First-principles data

| compound | symmetry | case | theory | result | lab value |
|---|---|---|---|---|---|
| Al2BaO6Sn | R32 | under 4.5 GPa | PBE | unit cell dimension a 5.364 angstrom; cell parameter along the c axis 13.41 angstrom; crystal density 6.052 g/cm^3; average nearest-neighbor distance 2.007 angstrom; shortest Sn nearest-neighbour distance 2.071 angstrom; first-shell Sn bond distance (max.) 2.071 angstrom | - |
| C4Ni4Sm | P42/n | - | PBE | unit cell dimension a 7.066 angstrom; cell parameter along the c axis 3.762 angstrom | - |
| WReS3Se | P3m1 | - | PBE+D3(BJ) | unit cell dimension a 3.216 angstrom; cell parameter along the c axis 12.05 angstrom; crystal density 8.385 g/cm^3; average nearest-neighbor distance 2.422 angstrom | - |
| HfNi4Si4Sr | C2/m | under biaxial strain of -3% in the (010) plane | PBEsol | unit cell dimension a 9.949 angstrom; b 3.990 angstrom; cell parameter along the c axis 7.584 angstrom; crystal density 7.301 g/cm^3; average nearest-neighbor distance 2.350 angstrom; shortest Hf nearest-neighbour distance 2.877 angstrom | - |
| BaO6Sc2Sn | R32 | under 12 GPa | PBEsol | unit cell dimension a 5.563 angstrom; cell parameter along the c axis 13.70 angstrom; crystal density 5.998 g/cm^3; average nearest-neighbor distance 2.025 angstrom; shortest O nearest-neighbour distance 1.973 angstrom; first-shell O bond distance (max.) 2.149 angstrom | - |
| LaNdO3 | P3m1 | under biaxial strain of +1% in the (0001) plane | PBE | unit cell dimension a 3.911 angstrom; cell parameter along the c axis 6.085 angstrom; crystal density 6.821 g/cm^3; average nearest-neighbor distance 2.406 angstrom; shortest O nearest-neighbour distance 2.325 angstrom; first-shell O bond distance (max.) 2.762 angstrom | - |
| ClNZn2 | P3m1 | under biaxial strain of +1% in the (0001) plane | PBE+D3(BJ) | unit cell dimension a 3.478 angstrom; cell parameter along the c axis 6.435 angstrom; crystal density 4.439 g/cm^3; average nearest-neighbor distance 2.061 angstrom; shortest Cl nearest-neighbour distance 2.451 angstrom; first-shell Cl bond distance (max.) 2.451 angstrom | - |
| ordered Sc0.25In0.25Ga0.5N | Pm | - | PBE | unit cell dimension a 5.373 angstrom; b 3.370 angstrom; cell parameter along the c axis 5.934 angstrom; crystal density 5.490 g/cm^3; average nearest-neighbor distance 2.009 angstrom; angle β between the conventional lattice vectors a and c 90.10 ° | - |
| BGaInSb3 | Cm | [010] axis strained uniaxially by -1% | PBE | unit cell dimension a 22.93 angstrom; b 4.155 angstrom; cell parameter along the c axis 6.892 angstrom; crystal density 5.671 g/cm^3; average nearest-neighbor distance 2.518 angstrom; shortest In nearest-neighbour distance 2.772 angstrom | - |
| Al3As2P | P3m1 | under biaxial strain of -0.5% in the (0001) plane | PBEsol | unit cell dimension a 3.947 angstrom; cell parameter along the c axis 9.745 angstrom; crystal density 3.306 g/cm^3; average nearest-neighbor distance 2.407 angstrom; shortest P nearest-neighbour distance 2.371 angstrom; first-shell P bond distance (max.) 2.398 angstrom | - |
| HfSSe3Sn | P3m1 | under 3 GPa | PBE+D3(BJ) | unit cell dimension a 3.685 angstrom; cell parameter along the c axis 11.47 angstrom; crystal density 6.967 g/cm^3; average nearest-neighbor distance 2.632 angstrom; shortest Se nearest-neighbour distance 2.650 angstrom; first-shell Se bond distance (max.) 2.673 angstrom | - |
| Al2Co4NbTi | P-4m2 | under biaxial strain of +0.5% in the (001) plane | PBE | unit cell dimension a 3.582 angstrom; cell parameter along the c axis 8.065 angstrom; crystal density 6.907 g/cm^3; average nearest-neighbor distance 2.533 angstrom; shortest Co nearest-neighbour distance 2.533 angstrom; first-shell Co bond distance (max.) 2.730 angstrom | - |
| ordered Ga0.4Al0.6P | I-4m2 | under 6 GPa | PBE | unit cell dimension a 3.813 angstrom; cell parameter along the c axis 26.89 angstrom; crystal density 3.188 g/cm^3; average nearest-neighbor distance 2.332 angstrom; shortest Al nearest-neighbour distance 2.331 angstrom; first-shell Al bond distance (max.) 2.334 angstrom | - |
| HgSe2Te4Zn5 | P3m1 | - | PBEsol | unit cell dimension a 4.243 angstrom; cell parameter along the c axis 20.92 angstrom; crystal density 6.086 g/cm^3; average nearest-neighbor distance 2.555 angstrom | - |
| ordered Hg0.5Zn0.5Se0.25Te0.75 | Pm | under biaxial strain of +1% in the (001) plane | PBE | unit cell dimension a 7.798 angstrom; b 4.493 angstrom; cell parameter along the c axis 14.72 angstrom; crystal density 6.498 g/cm^3; average nearest-neighbor distance 2.671 angstrom; shortest Zn nearest-neighbour distance 2.483 angstrom | - |
| HfO8Ti2W | Imm2 | - | r²SCAN | unit cell dimension a 6.589 angstrom; b 6.676 angstrom; cell parameter along the c axis 6.123 angstrom; crystal density 7.226 g/cm^3; average nearest-neighbor distance 1.980 angstrom; shortest Ti nearest-neighbour distance 1.964 angstrom | - |
| HfSi6Ti5 | Pmmm | under 10 GPa | r²SCAN | unit cell dimension a 3.628 angstrom; b 4.075 angstrom; cell parameter along the c axis 11.32 angstrom; crystal density 5.816 g/cm^3; average nearest-neighbor distance 2.602 angstrom; shortest Ti nearest-neighbour distance 2.577 angstrom | - |
| BaOSZn | Cmcm | [100] axis strained uniaxially by -2% | r²SCAN | unit cell dimension a 3.875 angstrom; b 13.05 angstrom; cell parameter along the c axis 6.129 angstrom; crystal density 5.376 g/cm^3; average nearest-neighbor distance 2.279 angstrom; shortest S nearest-neighbour distance 2.307 angstrom | BaOSZn (Cmcm): a = 3.962, b = 12.854, c = 6.117 Å (240 K, diffraction, on the paper's own axes) |
| GeNi3PdSi3 | Pm | under 12 GPa | PBE | unit cell dimension a 5.277 angstrom; b 3.312 angstrom; cell parameter along the c axis 5.712 angstrom; crystal density 7.310 g/cm^3; average nearest-neighbor distance 2.300 angstrom; shortest Pd nearest-neighbour distance 2.343 angstrom | - |
| ordered In0.5Ga0.5Se | R3m | - | PBE+D3(BJ) | unit cell dimension a 3.895 angstrom; cell parameter along the c axis 24.39 angstrom; crystal density 5.323 g/cm^3; average nearest-neighbor distance 2.570 angstrom | - |
| GaSbTi | Fdd2 | - | PBEsol | unit cell dimension a 5.256 angstrom; b 9.204 angstrom; cell parameter along the c axis 8.901 angstrom; crystal density 7.385 g/cm^3; average nearest-neighbor distance 2.732 angstrom; shortest Ti nearest-neighbour distance 2.721 angstrom | - |
| CrMgO6Sr3 | C2/c | - | PBE+U | unit cell dimension a 9.118 angstrom; b 9.704 angstrom; cell parameter along the c axis 6.769 angstrom; angle β between the conventional lattice vectors a and c 94.50 ° | - |
| Ga5P2As2Sb | R3m | - | PBE | unit cell dimension a 4.062 angstrom; cell parameter along the c axis 49.86 angstrom; crystal density 4.770 g/cm^3; average nearest-neighbor distance 2.448 angstrom; shortest Sb nearest-neighbour distance 2.580 angstrom; first-shell Sb bond distance (max.) 2.683 angstrom | - |
| Hg3S2Se | P3m1 | under 3 GPa | PBEsol | unit cell dimension a 4.154 angstrom; cell parameter along the c axis 10.21 angstrom; crystal density 8.109 g/cm^3; average nearest-neighbor distance 2.526 angstrom; average nearest-neighbor distance at the 4-coordinate Hg site 2.548 angstrom | - |